First-principles data

GeNi2Ru2Si3Sr2 [C2] by PET-OMat-S (machine-learned potential) → volume 17.9 Å³ per atom
Cr2FeAl [Pmmm], -1.2% biaxial strain in the (001) plane by PET-OMat-S (machine-learned potential) → volume 11.8 Å³ per atom
Cr2MoV3W2 [I4mm] by GGA-PBEsol → volume 13.5 Å³ per atom
Co4MoZr [F-43m] by GGA-PBEsol → volume 12.4 Å³ per atom
Ge5S2Se3 [I4/mmm] by GGA-PBEsol → volume 20.5 Å³ per atom
Ge2O6Sn [P-31m] by SevenNet-l3i5 (machine-learned potential) → volume 10.6 Å³ per atom
WNiCu2 [P4mm] by r²SCAN → volume 12.3 Å³ per atom
BaAu2Ni [R-3m] by HSE → volume 24.4 Å³ per atom
InHf4N4 [I4/m] by optB88-vdW → volume 14.3 Å³ per atom
YSc2In3Te4S2 [C2] by r2SCAN+SOC → volume 29.4 Å³ per atom
Co3Ni2Pt [P3m1] by GGA-PBEsol → volume 11.5 Å³ per atom
cubic TeZn by mBEEF → volume 29.2 Å³ per atom [experiment: volume 28.22 Å³/atom (diffraction)]